DFT results

[DFT-r2SCAN] Ag1 Al3 Cu2 (Fmm2): electronic DOS in a window of about ±0.2 eV centered on the Fermi energy = 0.287 states/eV per atom
[DFT-PBE] Bi1 In1 S2 (P-6m2), at 6 GPa: cell volume per atom = 26 Å^3/atom
[PET-MAD-S 1.6 (machine-learned potential)] Nb1 P1 (I4_1md), +1.5% biaxial strain in the (100) plane (remark: without LO-TO splitting): highest Γ-point phonon frequency = 351 cm^-1 [observed: unstrained Nb1 P1 (I41md): highest zone-centre phonon = 391 cm⁻¹ (single crystal, Raman at room temperature)]
[DFT-PBE] Hf1 O4 Ti1 (Cmmm): enthalpy of formation = -3.3 eV/atom [observed: Hf1 O4 Ti1 (orthorhombic alpha-PbO2 type, disordered, Pbcn): formation enthalpy = -2034 kJ/mol, or -3.513 eV/atom (powder, 298 K, oxide-melt solution calorimetry with tabulated oxide enthalpies)]